DFT-r2SCAN gives Ti4O5 in No. 229 a V/N of 10.2 Å³/atom. As measured, TiC (Fm-3m) has a volume of 10.13 Å³/atom (diffraction). DFT-PBEsol predicts that rock-salt TiC has a V/N of 9.9 Å³/atom. DFT-r2SCAN predicts that Hf11Au6N6 in No. 59 has a V/N of 15.3 Å³/atom. r2SCAN+rVV10 gives RbNa2Th6Mg8P8N6H in No. 160 a V/N of 20.1 Å³/atom. DFT-r2SCAN gives KMn15S15Cl in No. 8 a V/N of 22.2 Å³/atom. DFT-r2SCAN predicts that Sr2CoRuO6 in No. 12 has a V/N of 12.2 Å³/atom. DFT-r2SCAN predicts that Ba8Pd8O23 in No. 2 has a V/N of 15.4 Å³/atom. DFT-r2SCAN gives AgCu2TaTe2S2 in No. 16 a V/N of 25.6 Å³/atom. r2SCAN+rVV10 gives PbGeO4 in I41/a a V/N of 11.2 Å³/atom. DFT-r2SCAN predicts that Li15Ni2Co15C64O64 in No. 160 has a V/N of 17.1 Å³/atom. DFT-r2SCAN gives Ti4WMoBi2 in No. 123 a V/N of 18.1 Å³/atom. B3LYP predicts that PrCu16Zn7AlGe7S32 in No. 8 has a V/N of 20.2 Å³/atom.